First-principles data

According to r2SCAN0, CaZnOS [P63mc] has a calculated E$_g$ of 5.10 eV. Experimentally, it has an optical gap of 4.5 eV (the peak of the host exciton's band, not its onset, at 10 K, by luminescence excitation spectroscopy, on a powder).
At the HSE06+D3 level, L10 RhTi shows a mean atomic volume of 13.9 A^3/atom. Experimentally, it has a volume of 14.95 Å³/atom (diffraction).